Simulation summary

## SrBaIrO4 (I4mm)
PBEsol results
lattice constant a: 3.952 Å
lattice constant c: 12.96 Å
density: 7.894 g/cm³
mean distance to the nearest neighbour: 2.162 Å
mean distance from Ir to its 6 nearest neighbours: 2.009 Å

## NbMoSe₂S₂ (P-6m2), Bi(S), Bi doping level: 12.5%
PBE+D3(BJ) results
lattice constant a: 3.303 Å
lattice constant c: 12.46 Å
mean distance from the doped site to its 3 nearest neighbours: 2.869 Å
change in volume per atom: 2.347 %

## Mg₂AsI (R3m)
PBE results
lattice constant a: 4.461 Å
lattice constant c: 23.07 Å
density: 3.138 g/cm³
mean distance to the nearest neighbour: 2.631 Å
shortest distance between two atoms: 2.488 Å

## B₃BiAsSb (P3m1)
PBEsol results
lattice constant a: 3.654 Å
lattice constant c: 8.941 Å

## Ga₂Al₂N₃As (P3m1), Cd(Ga) (4-fold site), substituted fraction x = 1/8
PBE results
lattice constant a: 3.361 Å
lattice constant c: 11.42 Å
mean distance from the doped site to its 4 nearest neighbours: 2.230 Å
change in volume per atom: 1.218 %

## YNbSe₄ (P2/m)
rev-vdW-DF2 results
lattice constant a: 5.986 Å
lattice constant b: 3.731 Å
lattice constant c: 6.718 Å

## indium arsenide, (110)-oriented film, thickness t ≈ 13 Å
PBE results
lattice constant a: 4.374 Å
lattice constant b: 6.186 Å
mean distance to the nearest neighbour: 2.661 Å
height between the outermost atoms: 11.47 Å

## Mg3SSeTe (P3m1)
PBE results
lattice constant a: 4.277 Å
lattice constant c: 10.55 Å

## Li2ZnSnSe4 (I-4), Fe substituting for Zn, 1 in 4
PBE results
lattice constant a: 5.969 Å
lattice constant c: 11.45 Å
mean distance from the doped site to its 4 nearest neighbours: 2.425 Å
change in volume per atom: -0.065 %

## theta-CuGa₂ (P4/mmm), Al(Ga), Al doping level: 25%
PBEsol results
lattice constant a: 2.803 Å
lattice constant c: 5.752 Å
mean distance from the doped site to its 9 nearest neighbours: 2.657 Å
change in volume per atom: 0.074 %

## ThRu₂Ge₂ (I4/mmm)
r2SCAN results
lattice constant a: 4.287 Å
lattice constant c: 9.920 Å
density: 10.56 g/cm³
mean distance to the nearest neighbour: 2.611 Å
shortest distance between two atoms: 2.444 Å

## InAl3As4 (P-4m2)
PBE results
lattice constant a: 4.130 Å
lattice constant c: 11.69 Å

## Sn4S7Se (P1), Te substituting for S (site 4 of 7), 1 in 14
PBE+D3(BJ) results
lattice constant a: 3.719 Å
lattice constant b: 6.438 Å
lattice constant c: 12.39 Å
mean distance from the doped site to its 3 nearest neighbours: 2.864 Å
change in volume per atom: 2.902 %

## YInSSe2, sheet
PBEsol results
lattice constant a: 3.978 Å
height between the outermost atoms: 6.278 Å

## BiSb (R3m)
PBEsol results
lattice constant a: 4.434 Å
lattice constant c: 11.37 Å
density: 8.508 g/cm³
mean distance to the nearest neighbour: 3.004 Å
shortest distance between two atoms: 3.004 Å
lab value: BiSb (R-3m): density 8.392 g/cm³ (284.15 K, specific gravity of Bi-Sb alloy)

## HfNi₄As₂ (P4₂/mnm)
PBE results
lattice constant a: 7.065 Å
lattice constant c: 3.760 Å
density: 9.964 g/cm³
mean distance to the nearest neighbour: 2.415 Å
shortest distance between two atoms: 2.346 Å

## Ga3AlP2As2 (Cm)
PBEsol results
lattice constant a: 13.04 Å
lattice constant b: 3.929 Å
lattice constant c: 6.800 Å
density: 4.338 g/cm³
mean distance to the nearest neighbour: 2.383 Å
β of the conventional cell: 100.0 °

## ordered Sn₀.₅Si₀.₅S₀.₅Te₁.₅, isolated sheet
PBEsol results
lattice constant a: 3.764 Å
lattice constant b: 6.625 Å
mean distance to the nearest neighbour: 2.557 Å
height between the outermost atoms: 3.388 Å
mean distance from Te to its 3 nearest neighbours: 2.803 Å

## Cs (Fm-3m)
PBEsol results
lattice constant a: 7.596 Å
density: 2.014 g/cm³
mean distance to the nearest neighbour: 5.371 Å
shortest distance between two atoms: 5.371 Å
lab value: Cs (bcc, Im-3m): density 1.91 g/cm³

## ordered In₀.₅Ga₀.₅As₀.₅Sb₀.₅ (R3m), Pb(In), substituted fraction x = 1/7
PBE results
lattice constant a: 4.408 Å
lattice constant c: 21.77 Å
mean distance from the doped site to its 4 nearest neighbours: 2.855 Å
change in volume per atom: 1.475 %

## WZ indium phosphide
PBEsol results
lattice constant a: 4.146 Å
lattice constant c: 6.803 Å
lab value: InP (P63mc): a = 4.142, c = 6.801 Å (nanostructure, X-ray diffraction)

## CrB-type calcium monosilicide
PBEsol results
lattice constant a: 4.481 Å
lattice constant b: 10.65 Å
lattice constant c: 3.867 Å
density: 2.453 g/cm³
mean distance to the nearest neighbour: 2.742 Å
shortest distance between two atoms: 2.431 Å
lab value: a = 4.59, b = 10.795, c = 3.91 Å (diffraction, on the paper's own axes), density 2.39 g/cm³

## silica, (110)-oriented film, thickness t ≈ 12 Å
PBE results
lattice constant a: 2.693 Å
lattice constant b: 5.987 Å
mean distance to the nearest neighbour: 1.740 Å
height between the outermost atoms: 11.44 Å

## Ti₅Al₂C₃ MAX phase, Nb(Ti) (site 1 of 3), Nb doping level: 6.67%
PBE results
lattice constant a: 3.082 Å
lattice constant c: 48.55 Å
mean distance from the doped site to its 6 nearest neighbours: 2.223 Å
change in volume per atom: 0.537 %